Calculated properties

compound	space group	case	functional	remark	result	experiment
Ga₄TeSe₃	No. 8	-	hybrid DFT (HSE06)	-	calculated min. direct gap 1.58 eV	-
thallium(I) orthoborate	No. 176	-	DFT (r2SCAN)	-	mean atomic volume 20.1 Å3/atom	volume = 20.09 Å³/atom (diffraction)
Cu₂MgGeO₄	No. 31	no spin	r2SCAN+U	-	E_form -1.56 eV/atom	-
LiNi₂Se₂	No. 164	-	DFT (r2SCAN)	-	E_form -0.53 eV/atom	-
PbEr2I2	R-3m	-	HSE06+D3	-	mean atomic volume 32.7 Å3/atom	-
La₂Ir₇(0001) slab	No. 166	-	DFT (r2SCAN)	on (0001), with the saddle 0.66 eV below the gas	r2SCAN activation energy for H₂O dissociation from the gas phase 0.00 eV	-
barium orthogermanate	No. 62	-	DFT (r2SCAN)	-	density ρ 5.76 g/cm^3; formation energy ΔE_cp relative to the most competing phases -62 meV/atom; cohesive energy of the solid 5.48 eV/atom	density = 5.71 g/cm³ (orthorhombic)
HgCdTe₂	No. 115	F interstitial defect	r2SCAN+rVV10, against HSE06's band edges	-	depth of the donor charge transition level from the CBM 0.67 eV; acceptor level above the VBM 0.05 eV; depth of the deepest CTL from the closest band edge 0.05 eV	-
In₂Ga₃As₃S₃	No. 25	-	hybrid DFT (HSE06)	-	calculated bandgap energy 1.72 eV	-
Mg₂RhSi₂(001) slab	No. 12	-	DFT (r2SCAN)	-	work function Φ 4.38 eV	-
CaCeGe₂	No. 63	-	r2SCAN+rVV10	-	mean atomic volume 24.8 Å3/atom	-
cubic cadmium peroxide(511) slab	-	-	DFT (r2SCAN)	may be polar	surface formation energy 0.84 J/m²	-